compound  symmetry  lab value  theory  remark  result
Ag₂In₂S₅Zn  No. 8  -  r²SCAN+rVV10  -  computed least direct gap 0.58 eV
K2MgSnO4  I-4  -  hybrid DFT (HSE06)  -  computed least direct gap 4.42 eV
GeS₂  No. 14  GeS2 (phase not stated): band gap = 3.4 eV  hybrid DFT (HSE06)  -  computed least direct gap 3.65 eV; computed band gap with spin-orbit coupling 3.36 eV
Ho2HgO4  C2/m  -  hybrid DFT (HSE06)  4f levels left out  computed least direct gap 3.86 eV; computed band gap with spin-orbit coupling 3.64 eV
Lu₂Se₄Sr  No. 62  -  hybrid DFT (HSE06)  -  computed least direct gap 2.23 eV; computed band gap with spin-orbit coupling 2.13 eV
rock-salt PbPo  -  -  hybrid DFT (HSE06)  -  computed least direct gap 0.65 eV; computed band gap with spin-orbit coupling 0.00 eV
natisite-type Li₂O₅SiTi  -  -  hybrid DFT (HSE06)  -  computed least direct gap 5.59 eV
ordered In₀.₅Al₀.₅Sb  No. 115  -  r²SCAN+rVV10  -  computed least direct gap 0.99 eV
Cu₂Mn₃O₈  No. 12  density = 5.23 g/cm³ (monoclinic, single crystal, directly measured density, not X-ray)  hybrid DFT (HSE06)  -  computed least direct gap 2.76 eV; density 5.34 g/cm³; energy above competing phases -8 meV/atom
SmNbO4  C2/c  band gap = 4.95 eV (monoclinic fergusonite, powder, UV-vis diffuse reflectance)  hybrid DFT (HSE06)  4f levels left out  computed least direct gap 5.35 eV; computed band gap with spin-orbit coupling 5.19 eV
CK₂N₂  No. 12  -  hybrid DFT (HSE06)  -  computed least direct gap 4.62 eV
Lu₂O₇Si₂  No. 12  optical gap = 7.15 eV (10 K, exciton peak in synchrotron VUV luminescence excitation)  hybrid DFT (HSE06)  -  computed least direct gap 6.49 eV; computed band gap with spin-orbit coupling 6.49 eV